According to r2SCAN+rVV10, TcB3O8 [P212121] has a ΔH_f of -2.06 eV per atom.
At the HSE level, W2Ta2Sc3CsO16 [P2/c] shows a ΔH_f of -2.91 eV per atom.
According to r2SCAN+rVV10, In20IrSb19 [I-4] has a ΔH_f of -0.14 eV per atom.
According to r2SCAN+rVV10, ZnCu2SiS4 [I-42m] has a ΔH_f of -0.68 eV per atom.
According to r²SCAN, ordered In0.5GaAl0.5O3 [C2/c] has a ΔH_f of -2.30 eV per atom.
According to r2SCAN+D4, hexagonal MoTe2 has a ΔH_f of -0.31 eV per atom. As measured, MoTe2 (P21/m) has a formation enthalpy of -84 kJ/mol (powder, 298.15 K, quoted from O'Hare and Hope).
At the PBE0 level, YLu3O6 [R-3] shows a ΔH_f of -3.66 eV per atom.
According to r2SCAN+rVV10, Pd9S [I4/mmm] (spin-restricted) has a ΔH_f of -0.05 eV per atom.
According to r²SCAN, HfCuRbSeS2 [Cmcm] has a ΔH_f of -1.41 eV per atom.
According to r²SCAN, ZnBeC2N4 [I212121] has a ΔH_f of -0.35 eV per atom.
According to r2SCANh, Al2CuAgS4 [I-42m] has a ΔH_f of -0.95 eV per atom.
According to DFT-LDA, ScHf8TiN12 [C2/m] has a ΔH_f of -2.02 eV per atom.
At the r²SCAN level, Al2Pd2Ge [P-3m1] shows a ΔH_f of -0.57 eV per atom.
According to HSE06+D3, W3B2S9 [P-62m] has a ΔH_f of -0.71 eV per atom.
At the r2SCAN+U level, Fe2AlV3O12 [Cmcm] shows a ΔH_f of -2.30 eV per atom.
According to r2SCAN+rVV10, Nb2Sr3O7 [I4/mmm] has a ΔH_f of -3.13 eV per atom.
At the r²SCAN level, Cs5SbO5 [Pna21] shows a ΔH_f of -1.53 eV per atom.
According to r²SCAN, LiAlF4 [P21/c] has a ΔH_f of -3.64 eV per atom.
At the r²SCAN level, Ta2Sc5N8 [C2/m] shows a ΔH_f of -1.88 eV per atom.
At the r2SCAN+rVV10 level, HgLi2SiTe4 [I-42m] shows a ΔH_f of -0.51 eV per atom.
At the r2SCAN+rVV10 level, Ba5KSiAsO2 [Pmc21] shows a ΔH_f of -1.59 eV per atom.
At the r²SCAN level, Ru3Pt2CdO12 [Cmmm] shows a ΔH_f of -0.92 eV per atom.
According to r²SCAN, In6IrO12 [R-3] has a ΔH_f of -1.59 eV per atom.
According to r2SCAN+rVV10, MoO2Cl2 [Cmc21] has a ΔH_f of -1.66 eV per atom. Measurements on MoO2Cl2 (phase not stated) find a formation enthalpy of -727 kJ/mol, or -1.51 eV/atom (298 K, hydrolysis calorimetry).
At the r²SCAN level, ordered Li2Ge0.5Si0.5O3 [Pmn21] shows a ΔH_f of -2.43 eV per atom.
According to r2SCAN+rVV10, Si5C5H2 [P3m1] has a ΔH_f of -0.27 eV per atom.
At the r²SCAN level, Ir2HgS5 [C2/m] shows a ΔH_f of -0.40 eV per atom.
At the r2SCAN+rVV10 level, CuRbSe [Pnma] shows a ΔH_f of -0.79 eV per atom.
According to HSE, Ni16Mg15CuO32 [I4/mmm] has a ΔH_f of -2.09 eV per atom.
At the r²SCAN level, Ni4Cu3NdO12 [Immm] shows a ΔH_f of -1.18 eV per atom.
According to r2SCAN+U, MnTi4GeO12 [Cmmm] has a ΔH_f of -2.80 eV per atom.
According to r²SCAN, ZnK2B2O5 [C2/c] has a ΔH_f of -2.28 eV per atom.